Computed values

Zr2FeRh [P4/mmm]
functional: PBEsol
isotropic aggregate V<sub>P</sub>: 5.193 km/s
transverse acoustic velocity v<sub>T</sub> in polycrystalline form: 2.349 km/s
Θ<sub>D</sub> (elastic): 310.7 K

chalcopyrite beryllium silicon nitride, under 10 GPa
functional: r²SCAN
cell volume per atom: 8.0 Å³ per atom
lab value: BeSiN2 (Pna21) at ambient pressure: volume 8.36 Å³/atom (diffraction)